Simulation summary

PET-OMAD-S (machine-learned potential) gives Rh2Ti (space group Cmmm) (-0.5% biaxial strain in the (001) plane) a lowest zone-center optical phonon frequency (negative if imaginary) of 106.7 cm^-1.
DFT (LDA) gives In3CuCo (space group P3m1) (+3% biaxial strain in the (11-20) plane, other dimensions held) a mean density of states in a window of roughly ±0.2 eV centred on EF of 0.407 states/eV per atom.
BEEF-vdW predicts that TiZrTe4 (space group P2/m) (-3% uniaxial strain along [001]) has a mean atomic volume of 29.8 Å3/atom.
DFT-PBEsol predicts that MnCuGdGe2 (space group I-4m2) (-1.2% biaxial strain in the (100) plane) has a magnetic moment of 2.03 Bohr magnetons per atom.
HISS gives Sr3AsBr3 (space group Pm-3m) (remark: without LO-TO splitting) a top zone-centre optical mode of 153 cm^-1.
PET-MAD-S 1.6 (machine-learned potential) gives BeMg3S4 (space group R-3m) (remark: without LO-TO splitting) a top zone-centre optical mode of 490 cm^-1.
When unstrained SnNi3 (P63/mmc) is measured, the volume is 12.89 Å³/atom (diffraction). HSEsol+SOC predicts that hexagonal SnNi3 (-1.2% uniaxial strain along [1-100]) has a mean atomic volume of 12.0 Å3/atom.
DFT-PBEsol gives LiAgGa2S4 (space group I-42m) (-1.2% biaxial strain in the (001) plane) an energy relative to the unstrained structure of 1.641 meV atom⁻¹ and an average in-plane normal stress (+ tensile, − compressive) of -1.052 GPa.
hybrid DFT (HSE06) predicts that VZrCSi (space group P-3m1) has a calculated band gap Eg of 0.00 eV.
DFT (r2SCAN) predicts that Ta2S5 (space group C2/c) has a hole eff. mass (directional harmonic avg.) of 0.443 m_0.
DFT (r2SCAN) gives CsYSnCl6 (space group P312) (-1.5% biaxial strain in the (0001) plane) a unit-cell parameter a of 7.133 angstrom, a lattice parameter c of 7.713 angstrom, a mass per unit volume of 2.703 g/cm³, an average nearest-neighbor distance of 2.762 angstrom, a shortest Cl nearest-neighbour distance of 2.646 angstrom and a maximum first-shell Cl–neighbour separation r_max of 2.832 angstrom.
hybrid DFT (HSE06) predicts that Ga2InAsSb2 (space group P3m1) has a mean atomic volume of 29.0 Å3/atom.
SevenNet-0 (machine-learned potential) predicts that Ru2TiHf (space group Fm-3m) (+2.4% biaxial strain in the (001) plane, other dimensions held) has an energy relative to the unstrained structure of 23.16 meV atom⁻¹ and an average in-plane normal stress (+ tensile, − compressive) of 9.225 GPa.
mTASK gives Zn3HgSe3Te (space group P3m1) a hole eff. mass (directional harmonic avg.) of 0.285 m_0.
rVV10 predicts that ReNb3S8 (space group R3m) (remark: doubtful) has a hole eff. mass (directional harmonic avg.) of 1.160 m_0.
DFT-PBEsol predicts that Nb6NiAu (space group Pm-3) has a ν (Hill average) of 0.317, a longitudinal acoustic velocity (polycrystalline average) of 5.530 km/s, a shear sound speed (polycrystalline) of 2.865 km/s and a Debye temperature from elastic constants of 373.9 K.